Calculations on L12 Pt₃In (Pm3̄m) with BLYP (remark: doubtful) yield an electronic DOS in a window of about ±0.2 eV centered on the Fermi energy of 0.873 states/eV per atom.

Calculations on GaZn2 (I4/mmm) with GGA-PBEsol (remark: doubtful) yield a lattice parameter c of 11.88 Å.

Calculations on Li₂TaNbS₆ (R3) (under biaxial strain of -1% in the (0001) plane) with rSCAN yield a theoretical band gap of 0.99 eV.

With GGA-PBE, we obtain for Mn₅Ga₃B (P6₃/mcm) a volume of 12.4 A^3/atom.

Calculations on Sr₂HfRuO₆ (P4/mmm) with rVV10 yield an E_form of -2.75 eV atom⁻¹.

With GGA-PBE, we obtain for MnP-type FeAs (Pnma) (remark: doubtful: the average over energy may be far from the value at the Fermi level itself, and can even change the other way) an electronic DOS in a window of about ±0.4 eV centered on the Fermi energy of 0.582 states/eV per atom.

With GGA-PBE, we obtain for Al₃GaP₂As₂ (Fmm2) a mass density of 3.390 g/cm³, a nearest-neighbor distance averaged over all atoms of 2.418 Å, a unit cell dimension a of 7.946 Å, a unit-cell parameter b of 7.948 Å, a lattice parameter c of 11.25 Å and an average Ga-site bond length (4 nearest neighbors) of 2.442 Å.

With SevenNet-0 (machine-learned potential), we obtain for LaCdGa (P6̄m2) a volume of 25.5 A^3/atom.

With GGA-PBE, we obtain for rock-salt MgSe (Fm-3m) (+0.75% uniaxial strain along [110]) (remark: without LO-TO splitting) a highest phonon wavenumber at q = 0 (without LO–TO splitting) of 177 cm-1.

With PET-OMat-S (machine-learned potential), we obtain for ordered AlP₀.₅Sb₀.₅ (P4̄m2) a volume of 25.2 A^3/atom.

Calculations on Si₂CGe (Pmn2₁) (under biaxial strain of -0.75% in the (001) plane) with PET-OMAD-S (machine-learned potential) yield a strain energy per atom of 1.104 meV per atom and an avg. in-plane stress (+ = tension) of -1.621 GPa.

As measured, SiO2 (P42/mnm) has an optical gap of 8.75 eV (single crystal, 290 K, optical absorption threshold). With HSE06@PBE, we obtain for stishovite (silica) a theoretical band gap of 7.74 eV.

With GFN1-xTB (tight binding), we obtain for WMo₃S₆Se₂ (Pmm2) (sheared by +3.6% between the [100] and [001] axes) (remark: doubtful: it relaxed to a cell whose proportions differ from the given one's by over 8%) a strain energy per atom of 4.412 meV per atom and a τ of 2.177 GPa.

As measured, WC (α, P-6m2) has a formation enthalpy of -9.67 kcal/mol, or -0.21 eV/atom (298.15 K). Calculations on tungsten carbide (P6₃mc) with PET-OMat-S (machine-learned potential) yield an E_form of 0.48 eV atom⁻¹.

Calculations on FeRu (P4/mmm) (under uniaxial strain of -0.5% in the [100] direction) with r2SCAN+rVV10 (remark: doubtful) yield an electronic DOS in a window of about ±0.2 eV centered on the Fermi energy of 1.296 states/eV per atom, a mean magnitude of the group velocity on the Fermi surface of 4.553 10⁵ m/s, a strain energy per atom of 0.481 meV per atom and an axial stress under uniaxial loading (tensile positive) of -2.555 GPa.

Calculations on WSeO₆ (P4mm) with r²SCAN yield an average electron effective mass of 0.75 m_0.